Tl<sub>2</sub>AsBi (space group I-42d, no. 122), (110) in-plane biaxial strain of -2.4% by r2SCAN -> density of states within about 0.2 eV of the Fermi energy 0.125 states/eV per atom, strain energy 8.240 meV per atom, average in-plane stress (tensile positive) -1.490 GPa
Au<sub>3</sub>NbS<sub>3</sub>Se (space group R3m, no. 160), using the Ag<sub>3</sub>NbS<sub>3</sub>Se cell parameters by mTASK -> theoretical min. direct gap 1.942 eV
TiOF<sub>2</sub> (space group P4/mmm, no. 123) by HSE06 -> theoretical E<sub>gap</sub> 3.82 eV [expt.: TiOF2 (cubic, Pm-3m): band gap = 2.97 eV (powder, UV-Vis diffuse reflectance)]
V<sub>2</sub>Ir<sub>3</sub>Zn (space group P4/mmm, no. 123), pressurized to 4.5 GPa by PBEsol+DMFT -> theoretical E<sub>gap</sub> 0.00 eV